Calculated properties

Within DFT (PBE), CuInSn (I4mm, no. 107) is found to have a mean atomic volume of 21.5 Å^3/atom.

L10 MgIn (+1% biaxial strain parallel to (110)) was studied in PET-OMat-S (machine-learned potential) (remark: doubtful: it relaxed to a cell whose proportions differ from the given one's by over 8%), where its mean atomic volume equals 23.7 Å^3/atom. Experiment gives unstrained MgIn (P4/mmm) a volume of 23.03 Å³/atom (diffraction).

Within DFT (PBE), Sc₃AlSi (Pm3̄m, no. 221) is found to have a mean atomic volume of 24.6 Å^3/atom.

Within MACE-MPA-0 (machine-learned potential), In₂ScGa₂AlN₆ (Cm, no. 8) (under uniaxial strain of +1% in the [001] direction) is found to have a mean atomic volume of 13.4 Å^3/atom.

Within rev-vdW-DF2, nickel phosphorus trisulfide (C2/m, no. 12) is found to have a mean atomic volume of 18.1 Å^3/atom.

CdCu₅ (P6/mmm, no. 191) was studied in SCAN, where its mean atomic volume equals 13.5 Å^3/atom.

Sr3P4 (Fdd2) (+1.5% uniaxial strain along [001]) was studied in PET-OMAD-S (machine-learned potential), where its mean atomic volume equals 25.3 Å^3/atom. Measurements on unstrained Sr3P4 (Fdd2) find a volume of 25.90 Å³/atom (diffraction).

Within vdW-DF-cx, magnesium fluoride (P6₃/mmc, no. 194) is found to have a mean atomic volume of 13.8 Å^3/atom. Experimentally, MgF2 (P42/mnm) has a volume of 10.87 Å³/atom (diffraction).